## zinc-blende CuCl(110) surface, 13.4 Å film
PBE results
remark: doubtful: the cells may differ in a second way, such as a distortion that only some of them made, so their differences needn't come from the stated change
ionization energy: 5.05 eV

## GeSi<sub>2</sub>(11-20) surface [P3m1], 5.8 Å film, hydrogen-capped
PBE results
ionization energy: 4.77 eV

## Y2OTe2 [P-6m2], (11-20) surface, 8.0 Å film
LDA results
ionization energy: 4.49 eV

## In<sub>2</sub>AlPAs<sub>2</sub>(010) surface [Cm], 8.3 Å film
PBE results
ionization energy: 5.13 eV

## YNbO<sub>4</sub>(001) surface [P2/c], 10.5 Å film
PBEsol results
ionization energy: 7.21 eV

## SrAlSnH(11-20) surface [P3m1], 4.5 Å film
HSE06 results
ionization energy: 3.94 eV

## Cs2HgO2 [I4/mmm], (110) surface, 9.6 Å film
PBE results
ionization energy: 3.63 eV

## brookite TiO<sub>2</sub>(010) surface [Pbca], 4.6 Å film
PBE results
ionization energy: 8.08 eV
lab value: TiO2 (phase not stated): ionisation energy 7.3 eV

## TiPt<sub>2</sub>S<sub>2</sub>Se<sub>4</sub> [Cm], two-dimensional crystal, 1 layer
rev-vdW-DF2 results
remark: doubtful
ionization energy: 5.62 eV

## InAlO<sub>3</sub>(11-20) surface [R3m], 11.5 Å film
PBE results
ionization energy: 6.38 eV

## Al2CTe [R3m], (11-20) surface, 9.0 Å film
PBE results
ionization energy: 4.44 eV

## 6R-PbI<sub>2</sub>, two-dimensional crystal, 4 layers
LDA results
ionization energy: 6.45 eV

## Zr2Sn2SeS7, sheet
HSE06 results
ionization energy: 7.08 eV

## trigonal Ge3SSeTe [P3m1, trigonal], sheet, layer number N = 1
LDA results
remark: doubtful
ionization energy: 5.72 eV

## SnSSe [C2/m], sheet, 1 layer
PBE+D3(BJ) results
ionization energy: 6.13 eV

## AlH<sub>3</sub>(010) surface [Pnnm], 11.0 Å film
LDA results
ionization energy: 6.20 eV

## NaCl(110) surface, 5.9 Å film
PBEsol results
ionization energy: 6.06 eV
lab value: NaCl (Fm-3m): ionisation energy 8.54 eV (photoelectric threshold)

## Si<sub>2</sub>N<sub>2</sub>O(110) surface [Cmc2<sub>1</sub>], 14.2 Å film
PBE+D3(BJ) results
ionization energy: 6.70 eV

## 1T-PtSe2 [P-3m1], sheet, 2 layers
PBE+D3(BJ) results
ionization energy: 4.79 eV

## ordered Mg<sub>0.5</sub>Zn<sub>0.5</sub>O(11-20) surface [P3m1], 4.9 Å film
r2SCAN results
ionization energy: 5.83 eV

## WMoTe4 [Cm], sheet, 2 layers
r2SCAN+rVV10 results
remark: doubtful
ionization energy: 4.99 eV

## GeAsSe, neutral Ge vacancy (site 1 of 2) in a sheet, 24-atom cell
HSEsol results
ionization energy: 5.52 eV

## Y2HfO5 [Cmcm], (001) surface, 10.9 Å film
HSE06@PBE results
ionization energy: 5.63 eV

## zinc-blende GaP [F-43m], (110) surface, 7.7 Å film
PBEsol results
ionization energy: 5.37 eV
lab value: ionisation energy 6.01 eV ((110) face)